Computed values

Al₂Mo₅Ti (No. 166); HSE; density of states within about 0.4 eV of the Fermi energy: 0.867 states/eV per atom
CuPdSc₂ (No. 225), neutral Pd vacancy (VPd), cell size N_atoms = 32; MS-PBEl; density of states within about 0.4 eV of the Fermi energy: 0.698 states/eV per atom
Cu₂La₂O₅ (No. 55); GGA-PBEsol; density of states within about 0.4 eV of the Fermi energy: 0.250 states/eV per atom
L12 Ir₃Ti; r²SCAN+D3(BJ)+SOC; density of states within about 0.4 eV of the Fermi energy: 0.670 states/eV per atom
Zr₆C₃N₂ (No. 12), neutral C vacancy (VC) (site 1 of 2), cell size N_atoms = 33; r²SCAN; density of states within about 0.4 eV of the Fermi energy: 0.359 states/eV per atom
SnZn₄Au₃Sr₂ (No. 115), substitutional Ba impurity at the Sr site (BaSr), with 25% barium; HSE; density of states within about 0.4 eV of the Fermi energy: 0.401 states/eV per atom
SnZnTi₂ (No. 123), neutral Sn vacancy (VSn), cell size N_atoms = 32; GGA-PBEsol; density of states within about 0.4 eV of the Fermi energy: 0.920 states/eV per atom
B2 iron monosilicide, substitutional Zn impurity at the Si site (ZnSi), site fraction 1/16; HSE (remark: doubtful: the average over energy may be far from the value at the Fermi level itself, and can even change the other way); density of states within about 0.4 eV of the Fermi energy: 0.098 states/eV per atom
Pt₆Ba₂BGe (No. 166), substitutional Cl impurity at the B site (ClB), site fraction 1/4; GGA-PBEsol; density of states within about 0.4 eV of the Fermi energy: 0.386 states/eV per atom
CoIn6 (P4/mmm), neutral In vacancy (site 3 of 3), 28-atom cell; r²SCAN; density of states within about 0.4 eV of the Fermi energy: 0.534 states/eV per atom
Cr5Te4Se4 (C2/m), Br substituting for Te, 1 in 8; r²SCAN; density of states within about 0.4 eV of the Fermi energy: 0.262 states/eV per atom; DOS spin polarization near EF: 70.71 %; total magnetization of the cell: 29.24 μB; maximum local spin moment: 3.296 μB
MoFeMn₂O₆ (No. 146); BEEF-vdW (remark: doubtful); density of states within about 0.4 eV of the Fermi energy: 0.604 states/eV per atom; DOS spin polarization near EF: -45.25 %; maximum local spin moment: 3.817 μB; vs measured: ordered moment = 4 μB (for Mn, 10 K, powder neutron diffraction)